Computed values

Crystal  Space group  System  Theory  Remark  Result  observed
orthorhombic SnHfSe<sub>4</sub>  Imma  -  PET-OMAD-S (machine-learned potential)  -  E<sub>f</sub> -0.79 eV/atom  -
4H-SnSe2  P63mc  sheet, 1 layer  r2SCAN+D3(BJ)  -  VBM depth below vacuum 6.29 eV  -
hcp Cd  P63/mmc  (0001) surface, 10.6 Å film  RPBE  -  surface formation energy 0.15 J m-2  Cd (phase not stated): mean surface energy = 0.67 J/m² (573 K)
rhombohedral ZnSnSe<sub>2</sub>  R3m  free-standing 2D crystal, 1 ML  hybrid DFT (HSE06)  -  theoretical minimum direct band gap 2.055 eV  -
trigonal ordered HgSe<sub>0.5</sub>Te<sub>0.5</sub> (11-20) surface  P3m1  6.7 Å thick film  PBE+D3(BJ)  -  EA 3.98 eV  -
AgBiAsI  R3m  (11-20) surface, 8.3 Å film  DFT-PBE  doubtful: the cells may differ in a second way, such as a distortion that only some of them made, so their differences needn't come from the stated change  VBM depth below vacuum 5.01 eV  -
monoclinic Au<sub>2</sub>P<sub>3</sub>  C2/m  Te at the P position (4-fold site), dopant: Te, 8.33%  PBEsol+D3(BJ)  -  theoretical gap between the highest occupied and lowest unoccupied levels 0.000 eV  -
Ga3PSb2  P3m1  Se substituting for P (site 1 of 2), 1 in 6  PET-OMat-S+D3(BJ) (machine-learned potential)  -  ΔE<sub>sub</sub> -0.18 eV  -
FeAsS  P21/c  (010) surface, 5.6 Å film  DFT-PBEsol  doubtful  theoretical minimum direct band gap 0.400 eV  bulk FeAsS (P21/c): band gap = 0.78 eV
BaCd2Sb2  P-3m1  neutral Ba vacancy, 30-atom cell  DFT-PBE  -  average outward breathing displacement of the defect's nearest neighbours -0.051 angstrom; max. displacement of host atoms 0.080 angstrom  -
trigonal In<sub>2</sub>AlF<sub>9</sub>  P-3m1  -  HSE06@PBE  -  theoretical VBM–CBM gap 6.89 eV  -
cubic MnHgO<sub>3</sub>  Pm-3m  neutral Hg on the Mn site, 40-atom host supercell  DFT (r2SCAN)  -  total spin magnetic moment of the cell 21.79 μB; max. atomic spin moment m<sub>s</sub> 2.423 μB  -
orthorhombic TaTiSi<sub>4</sub>  Amm2  -  DFT-PBE  -  lattice constant a 3.591 angstrom; b-axis length 3.555 angstrom; lattice parameter c 13.79 angstrom; volumetric mass density 6.433 g/cm^3; average nearest-neighbor distance 2.519 angstrom; minimum distance between any two atoms 2.421 angstrom  -
hexagonal WSeTe  P6<sub>3</sub>mc  free-standing 2D crystal, 1 ML  PBE+D3(BJ)  doubtful  VBM depth below vacuum 5.25 eV  -
cubic cadmium oxide (CdO)  Fm-3m  (001) surface plane, 14.1 Å thick film  r2SCAN+D3(BJ)  doubtful: it includes the strain energy of another functional's geometry  surface formation energy 0.97 J m-2  CdO (Fm-3m): mean surface energy = 0.5 J/m² (rough surface enthalpy from heat of dissolution of powder, heat of solution calorimetry)
graphite (carbon)  P6<sub>3</sub>/mmc  -  DFT (LDA)  -  cell volume per atom 8.6 A^3/atom  volume = 8.82 Å³/atom (diffraction)